DFT results

compound  symmetry  system  lab value  method  result
Al1 Co2 Fe2(107)  I4/mmm  -  -  r2SCAN meta-GGA  surface energy 2.8 J/m2
Ca2MgSi2O7  P-421m  (101) surface  -  r2SCAN meta-GGA  ionization energy 5.9 eV
O4 Pb1 Zr1  P2/c  -  -  derived from HSE06, and from the study of self-trapping (r2SCAN, with the carrier's self-interaction removed), with any spin-orbit correction  computed band gap, with any spin-orbit shift, less the depth of the self-trapped electron's level 2.11 eV
rhodochrosite (MnCO3)  -  -  density = 3.7 g/cm³ (rhodochrosite, at STP)  r2SCAN+U+rVV10  density 3.74 g/cm³; energy above competing phases -173 meV/atom
Au1 Y1  Cmcm  -  -  r2SCAN meta-GGA  energy of formation -1.0 eV/atom
Ga1 Ni8  I4/mmm  -  -  r2SCAN meta-GGA  density 9.26 g/cm³; energy above competing phases 25 meV/atom; cohesive energy 4.55 eV/atom; states at Fermi level 0.91 per eV per atom
Be2 La2 O5  C2/c  -  -  r2SCAN meta-GGA  net moment 0.0 μB/atom
Eu2 Ge1  Pnma  -  volume = 31.35 Å³/atom (diffraction)  r2SCAN meta-GGA  volume 30 Å³/atom
ScNb3C4  Cmmm  (201) surface  -  r2SCAN meta-GGA  adsorption energy of H by r2SCAN -0.27 eV
zinc-blende MgTe  -  -  MgTe (P63mc): volume = 33.00 Å³/atom (diffraction)  r2SCAN+rVV10  volume 33 Å³/atom
K2 O3 Pb1  P63/mcm  -  volume = 15.87 Å³/atom (diffraction)  r2SCAN meta-GGA  volume 16 Å³/atom
Al1 Ca3 Fe1 Hf2 O12 Si1  I-42d  -  -  r2SCAN+U  density 5.29 g/cm³; energy above competing phases -7 meV/atom